DFT results

RbTbSe₂ (R3̄m, #166) | PBE+D3 | unit cell dimension a: 4.195 angstrom | c-axis lattice parameter: 23.687 angstrom [lab value: a = 4.22, c = 23.631 Å (153 K, X-ray diffraction)]
rocksalt ThN | RPBE | unit cell dimension a: 5.198 angstrom [lab value: a = 5.16 Å (NaCl type)]
Sc3CrO6 (R-3) | optB88-vdW | unit cell dimension a: 8.795 angstrom | c-axis lattice parameter: 10.229 angstrom [lab value: a = 8.82, c = 10.22 Å]
D03 Mn₃Si | revPBE+D3 | unit cell dimension a: 5.551 angstrom [lab value: a = 5.726 Å (DO3, powder, X-ray diffraction)]
AgNbO₃ (Pbcm, #57) | HSE06 | unit cell dimension a: 5.584 angstrom | b-axis length: 5.650 angstrom | c-axis lattice parameter: 15.548 angstrom [lab value: a = 5.547, b = 5.604, c = 15.642 Å (polycrystal, 295 K, on the paper's own axes)]
LaRu₄Sb₁₂ (Im3̄, #204) | vdW-DF2 | unit cell dimension a: 9.733 angstrom [lab value: a = 9.27 Å (filled skutterudite)]
LuAu2 (I4/mmm) | r2SCAN | unit cell dimension a: 3.653 angstrom | c-axis lattice parameter: 8.936 angstrom [lab value: a = 3.623, c = 8.875 Å (MoSi2 type)]
CaZn₂N₂ (P3̄m1, #164) | revPBE | unit cell dimension a: 3.498 angstrom | c-axis lattice parameter: 6.099 angstrom [lab value: a = 3.464, c = 6.01 Å (powder X-ray diffraction)]
CoCO3 (R-3c) | r2SCAN | unit cell dimension a: 4.651 angstrom | c-axis lattice parameter: 14.812 angstrom [lab value: a = 4.658, c = 14.958 Å (calcite type (cobalticalcite), 299 K, X-ray diffraction)]
RbBiGeS₄ (P2₁/c, #14) | vdW-DF2 | unit cell dimension a: 6.933 angstrom | b-axis length: 7.114 angstrom | c-axis lattice parameter: 18.219 angstrom | angle β between lattice vectors a and c: 108.23 °
Pb₅Ge₃O₁₁ (P3, #143) | r²SCAN+rVV10 | unit cell dimension a: 10.174 angstrom | c-axis lattice parameter: 10.630 angstrom [lab value: a = 10.229, c = 10.663 Å (298 K, diffraction)]
Na₂SiO₃ (Cmc2₁, #36) | RPBE | unit cell dimension a: 10.765 angstrom | b-axis length: 6.248 angstrom | c-axis lattice parameter: 4.956 angstrom [lab value: a = 10.43, b = 6.02, c = 4.81 Å (diffraction, on the paper's own axes)]